Simulation summary

Ca(OH)₂ (space group P3̄m1, No. 164) by PBE0 → formation energy -1.95 eV per atom; vs measured: formation enthalpy = -986.09 kJ/mol (single crystal, 298.15 K, solution calorimetry)
matlockite-type BiOCl by vdW-DF3-opt2 → formation energy -1.47 eV per atom; vs measured: formation enthalpy = -366.9 kJ/mol (tetragonal, 298 K)
Pb3BiV3O12 (space group Cc) by r²SCAN → formation energy -2.07 eV per atom
Rb₃Ta₂AsS₁₁ (space group Cc, No. 9) by HSEsol → formation energy -0.96 eV per atom
stibiocolumbite (NbSbO₄) by r2SCAN+rVV10 → formation energy -2.35 eV per atom
monoclinic SrAl₂O₄ by r2SCANh → formation energy -3.35 eV per atom; vs measured: formation enthalpy = -2338.9 kJ/mol, or -3.463 eV/atom (298 K)
2H-WSe₂ by HSE06, corrected for spin-orbit coupling → formation energy -0.61 eV per atom; vs measured: formation enthalpy = -190 kJ/mol (at 298 K)
defect chalcopyrite ZnGa₂Se₄ (space group I4̄, No. 82) by GGA-PBEsol → formation energy -0.61 eV per atom
AuSe (space group C2/m) by revTPSS → formation energy 0.04 eV per atom; vs measured: formation enthalpy = -7.95 kJ/mol, or -0.0412 eV/atom (powder, 298.15 K, Knudsen effusion vapour pressure)
orthorhombic CsPbBr₃ by r2SCAN, corrected for spin-orbit coupling → formation energy -1.44 eV per atom
mullite-type BiMn₂O₅ by optB86b-vdW → formation energy -1.77 eV per atom
CsH₂PO₄ (space group P2₁/m, No. 11) by r2SCAN0 → formation energy -2.00 eV per atom; vs measured: formation enthalpy = -374 kcal/mol, or -2.027 eV/atom (298 K)